Computed values

Task: estimate the optPBE-vdW result for BaAgNiAl5 (No. 12) (+0.75% uniaxial strain along [010]).
Answer: density of states within about 0.4 eV of the Fermi level 0.327 states/eV per atom

Task: estimate the DFT-PBEsol result for Pb4Ge7C5 (Pm) (at 10 GPa).
Answer: volume 16.9 Å³/atom

Q: What does DFT-r2SCAN give for Sr6MoW3O18 (No. 146)?
A: The density is 6.393 g/cm³, the mean distance to the nearest neighbour is 2.024 Å, the lattice constant a is 9.855 Å, the lattice constant c is 13.54 Å and the mean distance from the Sr site to its 12 nearest neighbours is 2.847 Å.

Q: What does DFT-r2SCAN give for Si7Ge2Sn5 (No. 160) (at 2 GPa)?
A: The lattice constant a is 4.121 Å, the lattice constant c is 70.71 Å, the density is 4.481 g/cm³, the mean distance to the nearest neighbour is 2.456 Å, the shortest distance from Si to its first shell of neighbours is 2.326 Å and the longest distance from Si to its first shell of neighbours is 2.572 Å.

Task: estimate the DFT-HSE06 result for SbNO (No. 24) (-3% uniaxial strain along [001]).
Answer: volume 20.4 Å³/atom

Q: What does PET-OMat-S (machine-learned potential) give for CrMnAl2 (No. 123) (remark: without LO-TO splitting)?
A: The highest zone-center phonon frequency is 337 cm-1.

Task: estimate the DFT-PBEsol result for Ti4N2O5 (No. 108) (on the lattice of Zr4N2O5).
Answer: hole mass (harmonic mean over directions) 1.719 m_e

Task: estimate the r²SCAN+D3(BJ) result for Sr2TeCl2 (No. 166).
Answer: volume 33.6 Å³/atom

Q: What does r²SCAN+D3(BJ) give for C18H14N2S4 (No. 14) (+0.5% biaxial strain in the (100) plane)?
A: The volume is 11.0 Å³/atom.
Measurements on unstrained C18H14N2S4 (P21/c) find a volume of 11.28 Å³/atom (295 K, diffraction).

Q: What does DFT-r2SCAN give for zirconium monosulfide (ZrS) (No. 129)?
A: The density of states within about 0.2 eV of the Fermi level is 0.622 states/eV per atom and the mean Fermi velocity is 5.086 10⁵ m/s.

Q: What does DFT-PBEsol give for In8As7Sb (No. 115) (+2.4% biaxial strain in the (001) plane)?
A: The energy relative to the unstrained cell is 6.375 meV/atom and the mean in-plane stress, positive in tension is 1.504 GPa.

Q: What does DFT-HSE06 give for CaMgSn2Al (No. 119)?
A: The theoretical band gap is 0.00 eV.

Task: estimate the DFT-HSE06 result for VRuFeIn (No. 216).
Answer: shear modulus (Hill average) 112.9 GPa, Young's modulus (Hill average) 289.1 GPa, elastic constant C11 356.1 GPa, elastic constant C12 151.4 GPa, elastic constant C44 120.5 GPa and Poisson's ratio (Hill average) 0.281

Task: estimate the DFT-PBEsol result for Ba6NiMn (No. 163) (remark: not the ground state).
Answer: transverse speed of sound in a polycrystal 1.292 km/s and elastic Debye temperature 119.3 K

Task: estimate the PET-OMAD-S (machine-learned potential) result for Ga5PAs4 (No. 166).
Answer: shear modulus (Hill average) 27.44 GPa, Young's modulus (Hill average) 73.77 GPa, elastic constant C11 115.6 GPa, elastic constant C12 53.23 GPa, elastic constant C13 68.89 GPa and elastic constant C33 95.93 GPa

Q: What does DFT-PBEsol give for Fe3Rh2 (No. 123)?
A: The density of states within about 0.2 eV of the Fermi level is 0.867 states/eV per atom, the spin polarisation near the Fermi level is -55.35 %, the shear modulus (Hill average) is 92.89 GPa, the Young's modulus (Hill average) is 243.9 GPa, the elastic constant C11 is 294.6 GPa and the elastic constant C12 is 171.3 GPa.